Formula & Space group & System & Theory & Remark & Result & experiment \\
\hline
WFe₃ & Cmcm & - & DFT (r2SCAN) & - & volume 13 Å³ per atom & - \\
PtHfTeSe6 & Pm & - & r2SCAN+rVV10 & - & formation energy -0.6 eV per atom & - \\
B₂As & C2/m & - & hybrid DFT (HSE06) & - & calculated band gap 2.3 eV & - \\
Ca₅MgFe₄(CO₃)₁₂ & P1̄ & - & DFT (r2SCAN) & - & volume 11 Å³ per atom & - \\
CaSn2As2 & R-3m & - & DFT (r2SCAN) & - & formation energy -0.6 eV per atom & - \\
SrInAlO₄ & Cmcm & - & DFT (r2SCAN) & - & formation energy -2.7 eV per atom & - \\
Ba₂Sn & Pnma & - & DFT (r2SCAN) & - & magnetic moment 0.0 μB per atom & - \\
RuNb2O7 & Pnna & - & r2SCAN+rVV10 & - & density 5.76 g/cm³; energy above competing phases 82 meV/atom; cohesive energy 6.36 eV/atom & - \\
Mn₂F₅ & P1̄ & - & r2SCAN+U & - & calculated band gap 1.1 eV & - \\
Ruddlesden-Popper Sr₂MoO₄ & - & - & DFT (r2SCAN) & - & magnetic moment 0.0 μB per atom & - \\
BiCoGeO₅ & Pbam & - & r2SCAN+U+rVV10 & the magnetic order is undecided & largest atomic moment 2.64 μB; magnetisation 0.35 T; size of the spin polarisation at Fermi level 54 %; lead of parallel spins over the best other order 0.0 meV per magnetic atom & - \\
Cu₂PtRuO₅ & P2/m & - & DFT (r2SCAN) & - & volume 11 Å³ per atom & - \\
ordered MgTe₀.₂₅Se₀.₇₅ & R3m & (112̄3)-oriented surface & r2SCAN+rVV10 & - & surface energy 0.7 J/m² & - \\
Sr₃WCr₂MnCu₂ & P3̄m1 & - & DFT (r2SCAN) & - & density 5.12 g/cm³; energy above competing phases 67 meV/atom; cohesive energy 3.46 eV/atom; states at Fermi level 0.34 per eV per atom & - \\
Ag(BF₄)F & P4/n & - & DFT (r2SCAN) & - & volume 13 Å³ per atom & volume 12.86 Å³/atom (diffraction) \\
Ba₂MnF₇ & C2/c & - & r2SCAN+U & - & density 4.85 g/cm³; energy above competing phases 0 meV/atom & - \\
LaYMgO4 & P21/m & - & r2SCAN+rVV10 & - & formation energy -3.6 eV per atom & - \\
BeSn₂N₂ & P6₃/mmc & - & r2SCAN+rVV10 & - & volume 18 Å³ per atom & - \\
2H-NbS₂ & - & - & DFT (r2SCAN) & - & volume 21 Å³ per atom & - \\
δ-NbN & - & - & DFT (r2SCAN) & - & density 8.27 g/cm³; energy above competing phases 229 meV/atom; cohesive energy 6.70 eV/atom; states at Fermi level 0.44 per eV per atom & density 8.47 g/cm³ (δ, cubic, B1 (rock-salt), calculated from X-ray lattice constants), cohesive energy 7.49 eV per atom (NaCl type) \\
Nb4Fe2Ge & Cmmm & j: 0.5, double counting: fixed, bands: r2scan, kelvin: 600 & r2SCAN+DMFT at 600 K with J = 0.5 eV and a fixed double counting, paramagnetic & - & paramagnet's gap by DMFT 0.0 eV; paramagnet's largest lasting local moment along one axis by DMFT 0.60 μB; largest instantaneous local moment along one axis by DMFT 1.75 μB & - \\
Co₂PtSb & I4̄m2 & - & DFT (r2SCAN) & - & density 12.60 g/cm³; cohesive energy 4.38 eV/atom; states at Fermi level 0.504 per eV per atom & - \\
K₃InAs₂ & Ibam & - & r2SCAN+rVV10 & - & volume 33 Å³ per atom & - \\
Pb₄OSe₃ & Pm3̄m & - & r2SCAN+rVV10 & - & bulk modulus 58 GPa & - \\